Calculated properties

Q: What does PBE give for MoRe (space group No. 156) (under 8 GPa pressure)?
A: The density of electronic states g(E) within roughly 0.2 eV on either side of the Fermi level is 1.114 states/eV per atom and the mean magnitude of the group velocity on the Fermi surface is 3.752 10⁵ m/s.

Q: What does PBE give for Ta3Ge (space group Pm-3m)?
A: The density of electronic states g(E) within roughly 0.2 eV on either side of the Fermi level is 0.874 states/eV per atom.

Task: estimate the r2SCAN result for a two-dimensional (2D) nanosheet of ReSSe.
Answer: density of electronic states g(E) within roughly 0.2 eV on either side of the Fermi level 0.548 states/eV per atom

Q: What does PBE give for CaHfNi4Si4 (space group No. 12) (+2% axial strain along [100] at fixed cross-section)?
A: The density of electronic states g(E) within roughly 0.2 eV on either side of the Fermi level is 0.643 states/eV per atom.

Task: estimate the r2SCAN+rVV10 result for ordered Hf0.5Zr0.5 (space group No. 65) (under 4.5 GPa pressure).
Answer: density of electronic states g(E) within roughly 0.2 eV on either side of the Fermi level 1.426 states/eV per atom and mean magnitude of the group velocity on the Fermi surface 3.890 10⁵ m/s

Q: What does r2SCAN+rVV10 give for ordered Zr0.5Ti0.5Si (space group No. 31)?
A: The density of electronic states g(E) within roughly 0.2 eV on either side of the Fermi level is 0.276 states/eV per atom.

Task: estimate the PBEsol result for Pd2Ni2GeSi (space group P-6m2).
Answer: density of electronic states g(E) within roughly 0.2 eV on either side of the Fermi level 0.561 states/eV per atom

Q: What does r2SCAN give for VTa3P4 (space group No. 25) (keeping the VMo3P4 lattice)?
A: The density of electronic states g(E) within roughly 0.2 eV on either side of the Fermi level is 0.176 states/eV per atom.

Q: What does RPBE give for AuTlCl4 (space group No. 12) (remark: doubtful)?
A: The density of electronic states g(E) within roughly 0.2 eV on either side of the Fermi level is 0.337 states/eV per atom.

Q: What does PBE give for PbTaCSn (space group P3m1)?
A: The density of electronic states g(E) within roughly 0.2 eV on either side of the Fermi level is 0.640 states/eV per atom.

Task: estimate the LDA result for PbSi4C4Sn (space group No. 156) ((0001) plane strained biaxially by +1.6%).
Answer: density of electronic states g(E) within roughly 0.2 eV on either side of the Fermi level 0.180 states/eV per atom, strain-induced change in total energy 8.377 meV per atom and mean biaxial stress (tension positive) 5.659 GPa

Task: estimate the LAK result for Ca2HgSb (space group No. 225) ((111) plane strained biaxially by +1%).
Answer: density of electronic states g(E) within roughly 0.2 eV on either side of the Fermi level 0.723 states/eV per atom and mean magnitude of the group velocity on the Fermi surface 5.770 10⁵ m/s

Task: estimate the revTPSS result for TaVCN (space group No. 160).
Answer: density of electronic states g(E) within roughly 0.2 eV on either side of the Fermi level 0.421 states/eV per atom and mean magnitude of the group velocity on the Fermi surface 4.747 10⁵ m/s

Task: estimate the PBEsol result for Ti2TaPd3Ge3 (space group Amm2).
Answer: density of electronic states g(E) within roughly 0.2 eV on either side of the Fermi level 0.502 states/eV per atom

Task: estimate the LAK result for Pd6Ge2Si (space group No. 189).
Answer: density of electronic states g(E) within roughly 0.2 eV on either side of the Fermi level 0.243 states/eV per atom

Q: What does r2SCAN give for MoZrN2 (space group No. 187)?
A: The density of electronic states g(E) within roughly 0.2 eV on either side of the Fermi level is 0.447 states/eV per atom.

Q: What does WC give for Li3Cd (space group No. 225)?
A: The density of electronic states g(E) within roughly 0.2 eV on either side of the Fermi level is 0.453 states/eV per atom and the mean magnitude of the group velocity on the Fermi surface is 7.712 10⁵ m/s.

Task: estimate the LDA result for wüstite (FeO) ((111) plane strained biaxially by +2.4%).
Answer: density of electronic states g(E) within roughly 0.2 eV on either side of the Fermi level 0.601 states/eV per atom, mean magnitude of the group velocity on the Fermi surface 3.150 10⁵ m/s, electron spin polarization in an energy window around E_F -98.00 %, largest atomic spin magnetic moment 3.679 μ_B, strain-induced change in total energy 6.267 meV per atom and mean biaxial stress (tension positive) 4.499 GPa
In experiments on FeO (Fm-3m), the ordered moment is 4.03 μB (for Fe, for the composition Fe₀.₉₉O, at 8 K, by neutron diffraction, on a powder).

Task: estimate the PBE+D3(BJ) result for VPtS2Se2 (space group No. 164).
Answer: density of electronic states g(E) within roughly 0.2 eV on either side of the Fermi level 0.341 states/eV per atom, electron spin polarization in an energy window around E_F 58.72 % and largest atomic spin magnetic moment 1.158 μ_B

Task: estimate the PBE result for RuAl3Cu2 (space group No. 99) (under 1.5 GPa pressure).
Answer: density of electronic states g(E) within roughly 0.2 eV on either side of the Fermi level 0.566 states/eV per atom

Task: estimate the PBE result for a two-dimensional (2D) nanosheet of ZnGeSe3.
Answer: density of electronic states g(E) within roughly 0.2 eV on either side of the Fermi level 0.318 states/eV per atom

Q: What does WC give for CoPt2Si6 (space group No. 164)?
A: The density of electronic states g(E) within roughly 0.2 eV on either side of the Fermi level is 0.185 states/eV per atom.

Task: estimate the SCAN result for Mn2ZnS3 (space group No. 71) (remark: not the ground state).
Answer: density of electronic states g(E) within roughly 0.2 eV on either side of the Fermi level 0.167 states/eV per atom, electron spin polarization in an energy window around E_F 24.37 % and largest atomic spin magnetic moment 4.386 μ_B

Task: estimate the LDA result for GeTa2C2Sn (space group P3m1).
Answer: density of electronic states g(E) within roughly 0.2 eV on either side of the Fermi level 0.538 states/eV per atom